compound & method & net magnetization [Bohr magnetons per atom] & observed \\
\hline
stannite-type Cu2MnSnS4 & LDA & 0.59 & saturation moment per atom 0.5875 μB (in a saturating field, 1.4 K, vibrating-sample magnetometry) \\